Simulation summary

Pt4AuCu (P4/mmm) by PET-MAD-S 1.6 (machine-learned potential) (remark: without LO-TO splitting) → highest optical phonon frequency at Γ 227 1/cm
AlN (P42/mnm, No. 136) by TM → volume per atom 10.8 Å3/atom; vs measured: AlN (P63mc): volume = 10.43 Å³/atom (diffraction)
NaLiH2S2 (C2, No. 5) by HSE06 hybrid DFT (remark: doubtful: it includes the strain energy of another functional's geometry) → ΔEf -0.80 eV per atom
Sr2Pb (Fm-3m, No. 225) by PET-OMAD-S (machine-learned potential) → volume per atom 42.5 Å3/atom; vs measured: Sr2Pb (Pnma): volume = 38.47 Å³/atom (diffraction)
Ag2Pd3Zn (P4/mmm, No. 123) by DFT (PBEsol) (remark: without LO-TO splitting) → highest optical phonon frequency at Γ 227 1/cm
Ga2AlNP2 (Imm2), at 4 GPa by DFT (PBEsol) → lowest Γ-point phonon frequency excluding acoustic modes (imaginary reported as negative) 85.41 1/cm, isotropic average of the lattice thermal conductivity tensor at room temperature 32.69 W m-1 K-1, orientation-averaged phonon thermal conductivity at room temperature for isotopically pure material 33.51 W m-1 K-1
Mg2PdO4 (Cmmm, No. 65) by DFT (PBEsol) (remark: doubtful) → average electron effective mass 0.74 m₀
Y2AsBi (P4/nmm, No. 129) by DFT (PBEsol) → ΔEf -0.81 eV per atom
Ag2HgSiSe3Te (Cm, No. 8), biaxial ε∥ = -0.75%, (001) plane by r2SCAN meta-GGA → energy relative to the unstrained structure 0.406 meV atom⁻¹, average in-plane stress (tensile positive) -0.324 GPa
ZrAl2 (P6/mmm), -4.5% uniaxial strain along [1-100], other dimensions held by vdW-DF3-opt2 (remark: without LO-TO splitting) → highest optical phonon frequency at Γ 459 1/cm
In3Al2N2P3 (R3m, No. 160), -1.2% axial strain in the [1-100] direction by r2SCAN meta-GGA → energy relative to the unstrained structure 0.903 meV atom⁻¹, σ_uniaxial (tensile > 0) -1.372 GPa
CdZn4S2Te3 (R3m) by HSE06 hybrid DFT → ΔEf -0.69 eV per atom
half-Heusler TaFeSb, biaxial ε∥ = +1.6%, (111) plane by PET-OMat-S (machine-learned potential) → volume per atom 17.9 Å3/atom
NbAl5 (Cm) by r2SCAN meta-GGA → ΔEf -0.17 eV per atom
Ru4GeSi3 (R3), at 2 GPa by r2SCAN meta-GGA (remark: without LO-TO splitting) → highest optical phonon frequency at Γ 441 1/cm
Zr2MoAu (P4/mmm, No. 123), shear strain of +1.5% between the [100] and [001] directions by r2SCAN+SOC → calculated bandgap 0.00 eV